Computed values

When VSi$_{2}$C$_{3}$ (space group No. 156) is calculated with MS1, the magnetic moment is 0.17 μB/atom.
We ran GGA-PBEsol on gallium aluminum nitride (GaAlN$_{2}$) (space group No. 160) ((0001) plane strained biaxially by +3.6%) and found that its mean atomic volume is 11.6 Å3/atom.
We ran PBEsol+SOC on ScSbNi$_{2}$O$_{6}$ (space group No. 146) (remark: not the ground state) and found that its maximum site-projected spin moment is 1.547 Bohr magnetons and its highest atom-resolved orbital moment m$_{L}$ in absolute value is 0.133 Bohr magnetons. In experiments on it, the ordered moment is 1.72 μB (for Ni, 4 K, neutron powder diffraction).
When the Ti-Ni compound Ti$_{3}$Ni (space group No. 123) (lattice fixed to that of Zr$_{3}$Ni) is calculated with GGA-PBEsol, the average nearest-neighbor distance is 2.849 angstrom and the average distance from the Ti site to the atoms in its nearest-neighbour shell is 3.060 angstrom.
We ran HSE06 on the Ta-W compound Ta$_{4}$W (space group No. 166) (lattice fixed to that of V$_{4}$W) (remark: without LO-TO splitting) and found that its maximum zone-center phonon frequency (no LO-TO splitting) is 257 cm⁻¹.
We ran rigid-ion Morse (force field) on MgSiO$_{3}$ (space group No. 12) ((001) plane strained biaxially by +1.6%) and found that its E$_{strain}$ is 4.748 meV/atom and its half-trace of the in-plane stress tensor (compression negative) is 4.527 GPa.
When NiAs-type MgSe is calculated with r²SCAN, the mean atomic volume is 20.5 Å3/atom.
When vanadium indium gallium carbide (V$_{4}$InGaC$_{2}$) (space group No. 187) is calculated with r²SCAN, the density of electronic states g(E) within roughly 0.2 eV on either side of the Fermi level is 0.591 states/eV per atom.
When NOClF4 (space group I4cm) (at 3 GPa) is calculated with PET-OMAD-S+D3(BJ) (machine-learned potential), the lowest zone-center optical phonon frequency (negative if imaginary) is 74.61 cm⁻¹.
When V$_{3}$C$_{2}$N (space group No. 71) ((001) plane strained biaxially by +1%) is calculated with HISS, the calculated electronic band gap is 0.00 eV.
We ran r²SCAN on CaRbH$_{2}$F (space group No. 123) (+1.6% [100] uniaxial strain) (remark: without LO-TO splitting) and found that its maximum zone-center phonon frequency (no LO-TO splitting) is 1155 cm⁻¹.
We ran LDA on the V-Pt compound V$_{5}$Pt (space group No. 65) and found that its density of electronic states g(E) within roughly 0.2 eV on either side of the Fermi level is 0.766 states/eV per atom.
When the Sr-Mg-Tl compound SrMgTl$_{2}$ (space group No. 225) is calculated with LDA, the mean atomic volume is 26.2 Å3/atom.
When the Ca-Au-Cu compound Ca$_{4}$AuCu (space group No. 97) is calculated with r²SCAN, the mean atomic volume is 29.0 Å3/atom.
When the V-Cr-Fe compound V$_{4}$CrFe (space group No. 123) is calculated with HSEsol, the lowest zone-center optical phonon frequency (negative if imaginary) is 123.8 cm⁻¹.
When magnesium vanadium oxide (Mg$_{2}$V$_{2}$O$_{7}$) (space group No. 12) is calculated with GGA-PBEsol, the S-wave velocity of the polycrystalline material is 3.668 km/s and the Debye temperature from elastic constants is 534.2 K.